Computed values

Formula & Symmetry & System & measured & Functional & Result \\
\hline
(211)-oriented Bi₄Si₃O₁₂ surface & I4̄3d & - & - & DFT-r2SCAN & E_surf 0.97 J/m2 \\
Tb₂PbTe & I4₁/amd & - & - & DFT-r2SCAN & mean free path above which phonons carry half of the heat at 300 K (Boltzmann transport, r²SCAN) 42.9 nm; fractional four-phonon contribution to the inverse lifetime of heat-carrying phonons at 300 K from Boltzmann transport theory at the r2SCAN level 14.0 % \\
Eu2AsCl & R-3m & - & - & DFT-HSE06 & calculated min. direct gap 0.93 eV \\
Na₆Ge₂S₇ & C2/c & - & volume 23.06 Å³/atom (diffraction) & DFT-r2SCAN & volume per atom 23.0 Å^3/atom \\
(121)-oriented Ga₂Te₅ surface & I4/m & - & - & r2SCAN+rVV10 & E_surf 0.38 J/m2 \\
Ni2Sb3Te & Pm & - & - & r2SCAN+rVV10 & bulk modulus B_0 96 GPa \\
Zr3SnO8 & P2 & (111) surface & - & DFT-r2SCAN & E_surf 1.37 J/m2 \\
PaTaO5 & C2/c & - & - & r2SCAN+rVV10 & bulk modulus B_0 210 GPa \\
CoAl6 & Cmcm & - & - & DFT-r2SCAN & width of the spectral range with hyperbolic behavior 0.00 eV; chroma in the L*a*b* color space 4; perceptual lightness L* 86; CIELAB a* 0.00; b* component in CIE L*a*b* color space 4; lowest principal plasma energy 4.55 eV \\
zircon-type ScVO₄ & - & - & optical gap 3.49 eV (77 K, lowest band of the luminescence excitation spectrum) & GW (G0W0 from r2SCAN) & calculated VBM–CBM gap 4.68 eV \\
Ta₈Mn & I4/mmm & - & - & DFT-r2SCAN & E_p,mid/E_p,max of the three principal plasma energies 0.66; solar absorptance α_s (flat surface) 35 %; daylight transmittance at a film thickness of 10 nm 22 %; plasmonic figure of merit −ε′/ε″ at 250 nm 0.00; R at 250 nm 45 %; reflectance contrast between polarisations at 250 nm 2 points \\
RbLiO & Pnma & - & - & DFT-HSE06 & calculated min. direct gap 3.91 eV \\
K₃SbO₄ & P2/c & - & - & DFT-HSE06 & calculated min. direct gap 3.97 eV \\
LuBiO₃ & R3c & - & - & DFT-r2SCAN & κ_L along a at 300 K (BTE, r2SCAN) 3.51 W/(m K); r2SCAN lattice thermal conductivity κ_L in the b direction at 300 K from the phonon Boltzmann equation 3.51 W/(m K); lattice contribution to the c-axis thermal conductivity at 300 K from Boltzmann transport theory at the r2SCAN level 3.58 W/(m K); mean free path above which phonons carry half of the heat at 300 K (Boltzmann transport, r²SCAN) 35.4 nm; direction-averaged phonon thermal conductivity of the isotopically pure crystal at 300 K from the Boltzmann transport equation with r2SCAN 3.53 W/(m K); fractional four-phonon contribution to the inverse lifetime of heat-carrying phonons at 300 K from Boltzmann transport theory at the r2SCAN level 12.1 % \\
Nb3BeC & Cmcm & - & - & DFT-r2SCAN & shear elastic modulus 127 GPa; Young's modulus (Y) 316 GPa \\
Ca3SnN3 & R-3 & temperature: 300 & - & Boltzmann equation in PBEsol & average phonon thermal conductivity at 300 K from Boltzmann transport with the PBEsol functional 4.07 W/(m K); lowest directional κ_L at 300 K from the PBEsol phonon Boltzmann transport equation 3.34 W/(m K); lattice thermal conductivity anisotropy κ_max/κ_min at 300 K (PBEsol, BTE) 1.33; mean frequency-normalised phonon broadening at 300 K from Boltzmann transport with the PBEsol functional 3.03 %; fraction of lattice thermal conductivity due to wave-like tunneling at 300 K from the Boltzmann transport equation with PBEsol 9.08 % \\